MnAu3(BrO3)6 (P-1) / DFT-r2SCAN / formation energy 0.1 eV/atom
NaAu4Cd2 (I4/mmm), (112) surface / DFT-r2SCAN / surface energy 0.7 J/m2
Ta<sub>2</sub>NbS<sub>6</sub> (Cmcm) / DFT-r2SCAN / volume 21 Å³/atom
(103)-oriented BiIn<sub>2</sub>Te<sub>3</sub> surface (Immm) / DFT-r2SCAN / surface energy 0.2 J/m2
LaRh<sub>3</sub>Pb<sub>2</sub> (P6/mmm), v<sub>Rh</sub><sup>×</sup>, Rh-rich chemical potentials / DFT-r2SCAN / formation energy 0.5 eV
moganite-type AlPO<sub>4</sub>, Cl<sub>i</sub> / the study of a defect (r²SCAN, against HSE06's band edges) / defect's formation energy in mid-gap, under the growth that favours it 2.72 eV / interstitial's formation energy in mid-gap, from its element 1.52 eV
(001)-oriented Zr<sub>4</sub>GaC<sub>2</sub> surface (Cmcm) / DFT-r2SCAN / surface energy 2.0 J/m2
KSnO2 (P-1), (010) surface / DFT-r2SCAN / ionization energy 3.6 eV
Nd2MgTiO6 (P21/c) / DFT-HSE06 (remark: 4f levels left out) / calculated band gap 5.0 eV
Tl<sub>3</sub>GeTe<sub>3</sub> (P-1), v<sub>Te</sub><sup>×</sup>, Te-rich chemical potentials / r²SCAN+rVV10 / formation energy 1.1 eV
Sr<sub>3</sub>Ga<sub>2</sub>N<sub>4</sub> (Pnna), gap: HSE06, wavelength: 589, thickness: 500 / r²SCAN with independent particles and HSE06's gap, at long wavelengths / long-wave refractive index by independent particles 2.30 / long-wave birefringence by independent particles 0.082
Hg2SeS (P3121) / DFT-r2SCAN / shear modulus 11 GPa / Young's modulus 26 GPa
(01-12)-oriented ZnSnF<sub>6</sub> surface (R-3) / r²SCAN+rVV10 / semilocal electron affinity 5.90 eV / semilocal ionisation energy 10.51 eV
LiZr<sub>36</sub> (P-3m1), spin-restricted / DFT-r2SCAN / formation energy 0.1 eV/atom
SrGa2Te4 (Cccm) / QSGW with the vertex / band gap by QSGW with the vertex 1.64 eV / least direct gap by QSGW with the vertex 1.83 eV; vs measured: SrGa2Te4 (I4/mcm): band gap = 0.93 eV (powder, 295 K, diffuse reflectance)
RbNd<sub>2</sub>CuS<sub>4</sub> (Cmcm) / r²SCAN+rVV10 / density 4.71 g/cm³ / energy above competing phases -16 meV/atom
(010)-oriented BaAgPb<sub>4</sub> surface (Cmcm) / RPA, on RPBE's structures (remark: relaxed again to a volume 10% larger than its try's) / adsorption energy of CO in the RPA -0.21 eV
LiTlZn<sub>14</sub>Ti<sub>16</sub>O<sub>48</sub> (R3) / HSEsol / formation energy -2.6 eV/atom
sillenite-type Bi<sub>12</sub>GaO<sub>20</sub> / r²SCAN+rVV10 / volume 15 Å³/atom
Tb<sub>2</sub>Te<sub>3</sub> (Fddd), start: r²SCAN / GW (G₀W₀@r²SCAN) (remark: 4f levels left out) / calculated band gap 1.6 eV
A15 Cr<sub>3</sub>Ge / DFT-PBEsol / density 8.18 g/cm³ / energy above competing phases -144 meV/atom / states at Fermi level 0.75 per eV per atom; vs measured: density = 7.68 g/cm³ (cubic, theoretical)
(100)-oriented LaSi<sub>3</sub>N<sub>5</sub> surface (P2<sub>1</sub>2<sub>1</sub>2<sub>1</sub>) / DFT-r2SCAN (remark: about 0.6 eV more on a face of like energy) / semilocal electron affinity 0.78 eV / semilocal ionisation energy 4.48 eV
GdZnSn<sub>2</sub> (P4/nmm) / DFT-r2SCAN / calculated band gap 0.0 eV
CuPt<sub>5</sub>S<sub>8</sub> (F-43m) / DFT-r2SCAN / density 8.63 g/cm³ / energy above competing phases 81 meV/atom / cohesive energy 4.39 eV/atom / states at Fermi level 0.42 per eV per atom
(0001)-oriented Pt<sub>2</sub>InSe<sub>3</sub> surface (P-3m1) / DFT-r2SCAN / surface energy 0.2 J/m2
(111)-oriented ZrCuGe<sub>2</sub> surface (P4/nmm) / DFT-r2SCAN / surface energy 1.5 J/m2
NaGdTiO<sub>4</sub> (Pbcm) / r²SCAN+U / bulk modulus 117 GPa
Ca2La3Ge3 (P63/mcm) / DFT-r2SCAN / largest atomic moment 0.07 μB / magnetisation 0.00 T / size of the spin polarisation at Fermi level 0.00 %
HfTa11Si24 (C2), (11-2) surface / DFT-r2SCAN / surface energy 2.1 J/m2
(11-22)-oriented BaAl<sub>5</sub> surface (P6/mmm) / DFT-PBEsol / surface energy 0.9 J/m2
(110)-oriented Y<sub>2</sub>In surface (P6<sub>3</sub>/mmc) / DFT-r2SCAN (remark: perhaps lowered by a distortion) / surface energy 1.1 J/m2
(015)-oriented BaPd<sub>4</sub>B surface (Pnma) / DFT-r2SCAN / work function 3.3 eV